Computed values

* Na2HgSiSe4 (space group I-42m, no. 121): HISS Debye temperature from elastic wave velocities 180.9 K
* CsTiO6Cl (space group P312, no. 149), (0001)-plane biaxial strain: +1.2%: DFT-PBEsol atomic volume 15.5 Å³ per atom
* Ca2CdZn3Te6 (space group P3m1): PBEsol+D3 atomic volume 32.1 Å³ per atom
* Zr2Nb2Zn (space group I4/mmm, no. 139): HSEsol DOS near E_F (about ±0.2 eV) 0.975 states/eV per atom
* ScZnGa5 (space group P4/mmm, no. 123): SevenNet-0 (machine-learned potential) formation enthalpy -0.26 eV/atom
* NiAu4Ag (space group P4/mmm, no. 123): BEEF-vdW (remark: without LO-TO splitting) highest-frequency Γ mode without LO–TO splitting 194 1/cm
* Nb3Ir5 (space group Amm2, no. 38): DFT-r2SCAN atomic volume 15.4 Å³ per atom
* B19 TiPt (space group Pmma, no. 51), (001)-plane biaxial strain: -1%: DFT-r2SCAN atomic volume 15.2 Å³ per atom; vs lab value: unstrained TiPt (Pm-3m): volume = 16.26 Å³/atom (diffraction)
* Nb2AlMo (space group P4/mmm, no. 123): DFT-PBEsol wavenumber of the lowest-lying optical phonon at the Brillouin zone centre (negative if imaginary) 141.8 1/cm, basal-plane resistivity due to electron-phonon scattering at room temperature 34.55 μΩ·cm, c-axis resistivity due to electron-phonon scattering at room temperature 59.63 μΩ·cm, electron-phonon coupling constant λ 0.660, mean free path l_e of conduction electrons at room temperature 2.996 nm
* SrO2 (space group Immm), -1% uniaxial strain along [100]: MGGAC theoretical E_gap 3.04 eV
* NaCuC2 (space group P4/mmm, no. 123): r2SCAN+D4 atomic volume 16.8 Å³ per atom
* Ba2PdCu (space group Amm2, no. 38): DFT-PBEsol ρ_calc 6.233 g/cm^3, mean distance to the closest neighbouring atom 2.916 Å, a-axis length 4.551 Å, lattice parameter b 4.436 Å, c-axis lattice parameter 11.73 Å, avg. NN distance at the Pd site (2 neighbors) 2.640 Å
* MnWPt10 (space group C2/m): DFT-r2SCAN (remark: not the ground state) atomic volume 15.2 Å³ per atom
* CaZnGe2 (space group R-3m): DFT-PBEsol DOS near E_F (about ±0.2 eV) 0.483 states/eV per atom, unscreened plasma energy averaged over polarisation directions 5.473 eV, intraband plasma frequency ω_p (E ∥ ab) 6.223 eV, Drude plasma frequency for light polarized along c 3.524 eV, orientation-averaged ρλ product 12.37 10⁻¹⁶ Ω m², ab-plane ρ × λ 9.799 10⁻¹⁶ Ω m²
* TaWCoRu5 (space group Immm, no. 71): PET-OMat-S (machine-learned potential) VRH shear modulus G 135.9 GPa, modulus of elasticity (Hill average) 349.3 GPa, ω_max(Γ) of the simulation cell 248.8 1/cm, mixing enthalpy with respect to I4/mmm Ta2CoRu5 and I4/mmm W2CoRu5 -5.666 meV/atom, ν_VRH 0.285, speed of sound (longitudinal, polycrystalline) 5.765 km/s
* ordered Mg0.5Zn0.5Te (space group Pmn21, no. 31): DFT-PBEsol atomic volume 30.6 Å³ per atom